Calculated properties

NaCu$_2$VS$_4$ (No. 111), uniaxial strain ∥ [110]: +2.4%
functional: r²SCAN
remark: doubtful
directional harmonic mean hole mass ⟨1/m$_h$*⟩⁻¹: 0.844 m₀

C$_8$H$_6$Te$_2$ (No. 14)
functional: r2SCAN+D3(BJ)-ATM
remark: doubtful
directional harmonic mean hole mass ⟨1/m$_h$*⟩⁻¹: 1.530 m₀

Rb2MgCl2Br2 (I4/mmm)
functional: r2SCAN+SOC
remark: doubtful
directional harmonic mean hole mass ⟨1/m$_h$*⟩⁻¹: 1.429 m₀

C10H14O4Pt (P-1)
functional: HISS
remark: doubtful
directional harmonic mean hole mass ⟨1/m$_h$*⟩⁻¹: 1.926 m₀

Li$_4$Si$_2$S$_5$O (No. 8)
functional: PBEsol
directional harmonic mean hole mass ⟨1/m$_h$*⟩⁻¹: 0.817 m₀

PbZn$_4$S$_3$Se$_2$ (No. 44)
functional: PBEsol
remark: doubtful
directional harmonic mean hole mass ⟨1/m$_h$*⟩⁻¹: 0.334 m₀

W$_2$Mo$_2$SSe$_7$ (No. 156), +1% (0001) biaxial strain
functional: rev-vdW-DF2
directional harmonic mean hole mass ⟨1/m$_h$*⟩⁻¹: 1.088 m₀
E$_{strained}$ − E$_{unstrained}$: 2.661 meV/atom
mean in-plane stress σ$_∥$ (positive = tensile): 2.183 GPa

CdGaAsSe (No. 160)
functional: rSCAN
directional harmonic mean hole mass ⟨1/m$_h$*⟩⁻¹: 0.101 m₀

MgZrTe2 (P63/mmc)
functional: r²SCAN
directional harmonic mean hole mass ⟨1/m$_h$*⟩⁻¹: 0.684 m₀

2H-SnS2 (P-3m1)
functional: LDA
remark: doubtful
directional harmonic mean hole mass ⟨1/m$_h$*⟩⁻¹: 0.546 m₀

Al$_4$Te$_4$BrClI$_2$ (No. 1)
functional: r2SCAN+D3(BJ)
directional harmonic mean hole mass ⟨1/m$_h$*⟩⁻¹: 0.660 m₀

WMo$_3$Se$_8$ (No. 187), -3% biaxial (0001) strain at constant perpendicular cell length
functional: LDA
directional harmonic mean hole mass ⟨1/m$_h$*⟩⁻¹: 0.644 m₀

SrO (Pm-3m)
functional: TASK
remark: doubtful
directional harmonic mean hole mass ⟨1/m$_h$*⟩⁻¹: 1.135 m₀

K$_2$Cu$_3$Br$_5$ (No. 12)
functional: PBEsol
remark: doubtful
directional harmonic mean hole mass ⟨1/m$_h$*⟩⁻¹: 1.632 m₀

C$_3$H$_5$N$_9$ (No. 2), +1.5% (001) biaxial strain
functional: rVV10
remark: doubtful
directional harmonic mean hole mass ⟨1/m$_h$*⟩⁻¹: 5.469 m₀

3C-silicon carbide (No. 216), +1% (111) biaxial strain
functional: GLLB-SC
directional harmonic mean hole mass ⟨1/m$_h$*⟩⁻¹: 0.522 m₀
expt.: unstrained SiC (3C, F-43m): hole mass 0.45 m_e

LuAgS$_2$ (No. 109)
functional: SCAN
directional harmonic mean hole mass ⟨1/m$_h$*⟩⁻¹: 0.574 m₀

gamma-MgH2 (Pbcn), +0.8% uniaxial strain along [010]
functional: vdW-DF-cx
directional harmonic mean hole mass ⟨1/m$_h$*⟩⁻¹: 1.211 m₀

BaIn2O4 (P21/m), +1.6% biaxial strain in the (100) plane, other dimensions held
functional: r²SCAN
remark: doubtful
directional harmonic mean hole mass ⟨1/m$_h$*⟩⁻¹: 1.778 m₀

Rb$_3$SbSeTe$_3$ (No. 160)
functional: r²SCAN
directional harmonic mean hole mass ⟨1/m$_h$*⟩⁻¹: 1.091 m₀
C$_{11}$: 15.80 GPa
C$_{12}$: 8.90 GPa
C$_{13}$: 7.84 GPa
C$_{33}$: 22.22 GPa

RbIBr$_6$ (No. 166)
functional: LDA
directional harmonic mean hole mass ⟨1/m$_h$*⟩⁻¹: 0.160 m₀
median optical transition energy E$_{med}$: 1.234 eV

YVS$_4$ (No. 88)
functional: PBEsol
directional harmonic mean hole mass ⟨1/m$_h$*⟩⁻¹: 1.134 m₀

LiCdBN2 (I-4m2)
functional: PBEsol
directional harmonic mean hole mass ⟨1/m$_h$*⟩⁻¹: 0.889 m₀
modulus of rigidity (Hill average): 19.17 GPa
Hill-averaged Young's modulus: 53.36 GPa
C$_{11}$: 107.6 GPa
C$_{12}$: 54.57 GPa

CuAu-ordered CuGaS2 (P-4m2)
functional: LDA
directional harmonic mean hole mass ⟨1/m$_h$*⟩⁻¹: 0.303 m₀
expt.: CuGaS2 (I-42d): hole mass 0.69 m_e (single crystal, Hall-effect analysis)